{"compound": "TaV4SnC3", "space_group": "Pmn21", "method": "DFT (PBE)", "shear modulus μ [GPa]": 105, "Young's modulus [GPa]": 267}
{"compound": "MoCrNi2P4", "space_group": "#187", "method": "DFT (r2SCAN)", "volume [Å³/atom]": 13}
{"compound": "Ar2KRuF6", "space_group": "#225", "method": "DFT (r2SCAN)", "formation enthalpy [eV atom⁻¹]": -1.9}
{"compound": "rubidium tetrachloroferrate(III)", "space_group": "#62", "method": "r2SCAN+U+rVV10", "net magnetic moment μ [μB per atom]": 0.0}
{"compound": "Li2Mg(CO3)2", "space_group": "#148", "method": "hybrid DFT (HSE06)", "calculated minimum vertical gap between the valence and conduction bands [eV]": 7.38, "D_calc [g/cm3]": 2.55, "energy relative to competing phases [meV/atom]": 24}
{"compound": "dimercury oxide", "space_group": "#151", "method": "r2SCAN+rVV10", "net magnetic moment μ [μB per atom]": 0.0}
{"compound": "ReOs6", "space_group": "#176", "method": "DFT (r2SCAN)", "formation enthalpy [eV atom⁻¹]": 0.0}
{"compound": "CsFe2F6", "space_group": "#74", "method": "hybrid DFT (HSE06)", "net magnetic moment μ [μB per atom]": 0.0}
{"compound": "barium monosulfide", "space_group": "#221", "method": "DFT (r2SCAN)", "calculated band-gap energy [eV]": 1.9, "experiment": "BaS (Fm-3m): band gap = 3.88 eV"}
{"compound": "Mn2VOF5", "space_group": "#31", "method": "r2SCAN+U", "formation enthalpy [eV atom⁻¹]": -2.9}
{"compound": "CsRuSiO5", "space_group": "P4/nmm", "method": "DFT (r2SCAN)", "calculated band-gap energy [eV]": 0.9}
{"compound": "AcAlF6", "space_group": "#166", "method": "r2SCAN0", "calculated minimum vertical gap between the valence and conduction bands [eV]": 11.37, "D_calc [g/cm3]": 6.34, "energy relative to competing phases [meV/atom]": -2}